Calculated properties

GW (G0W0 from PBE) predicts that Tl3VSe2S2 (Fmm2) has a calculated E_g of 2.4 eV. r2SCAN meta-GGA gives a thin (110)-oriented layer of MnCoPtNi (around 8 Å in thickness, indices relative to the ordered structure's axes, outermost Mn exchanged for W) a calculated E_g of 0.0 eV. HSE06@PBE gives a 2D sheet of HfSSe (P3m1, no. 156) (3-layer) a calculated E_g of 1.4 eV. DFT-LDA predicts that Y2ScAlO6 (P-6m2, no. 187) has a calculated E_g of 3.0 eV. HSE06@PBE gives a 2D sheet of 4H-gallium(II) selenide (4-layer) a calculated E_g of 1.8 eV. Experiment gives GaSe (P63mc) a band gap of 3.5 eV (film, 1 layer, 77 K, scanning tunnelling spectroscopy). PBE0@PBE predicts that a 2D sheet of SnSSe (P3m1, no. 156) (1 ML) has a calculated E_g of 2.3 eV. In the lab, SnSSe (alloy, P-3m1) shows a band gap of 1.59 eV (nanostructure, diffuse reflectance). r2SCAN meta-GGA gives the fcc copper (1 1 1) surface (12.3 Å thick) a calculated E_g of 0.0 eV. Experimentally, bulk Cu (Fm-3m) has a band gap of 0 eV (a metal, no gap). HSE06@PBE predicts that the InAl2Sb3 (1 0 0) surface (Imm2, no. 44) (8.9 Å thick) has a calculated E_g of 1.4 eV. HSEsol gives zirconium dioxide (ZrO2) (Pnma, no. 62) a calculated E_g of 5.9 eV. When ZrO2 (phase not stated) is measured, the band gap is 5.8 eV (gate oxide). DFT-LDA predicts that the (100) surface of CdHgS2 (Pmn21) (4.2 Å film) has a calculated E_g of 1.9 eV. PW91 predicts that a thin (110)-oriented layer of indium(III) phosphide (InP) (about 8 Å thick, with aluminum in place of the outermost indium) has a calculated E_g of 0.0 eV. rSCAN gives the (110) surface of zinc-blende GaP (F-43m) (9.6 Å film) a calculated E_g of 1.3 eV. When bulk GaP (zinc blende, F-43m) is measured, the band gap is 2.26 eV (indirect). DFT (PBEsol) predicts that the thortveitite-type indium germanate (1 1 0) surface (C2/m, no. 12) (5.2 Å thick) has a calculated E_g of 1.7 eV. In the lab, bulk In2Ge2O7 (C2/m) shows a band gap of 4.43 eV. SCAN predicts that GeSiN2S (Cm, no. 8) has a calculated E_g of 3.3 eV. DFT (PBE) gives In6AlGaN8 (Pm, no. 6) a calculated E_g of 0.0 eV. HSE06 hybrid DFT gives SnGeO4 (Cmmm, no. 65) a calculated E_g of 2.4 eV. HSE06@PBE predicts that ReAg2Cl6 (R-3) has a calculated E_g of 2.3 eV. DFT-LDA gives NaLiH4O2Cl2 (Cmcm) a calculated E_g of 4.8 eV. rev-vdW-DF2 gives a sheet of Pt3TeSSe4 a calculated E_g of 1.0 eV. HSE06@PBE gives alpha-aluminum oxide (R-3c, no. 167) a calculated E_g of 7.9 eV. Experiment gives it a band gap of 9.0 eV (sapphire). HSE06 hybrid DFT predicts that the (0001) surface of Ti3Al (P63/mmc) (9.2 Å film) has a calculated E_g of 0.0 eV. Measurements on bulk Ti3Al (P63/mmc) find a band gap of 0 eV (metallic, no gap). HSE06@PBE predicts that a thin (110)-oriented layer of gallium antimonide (GaSb) (about 9 Å thick, with arsenic in place of the outermost antimony) has a calculated E_g of 1.0 eV. vdW-DF-C09 predicts that a 2D sheet of Bi4Sb2Te4S5 has a calculated E_g of 0.6 eV. r2SCAN meta-GGA gives SnSiGe2 (Pm, no. 6) (remark: doubtful: the gap is so narrow that the bands may be crossed or inverted) a calculated E_g of 0.0 eV.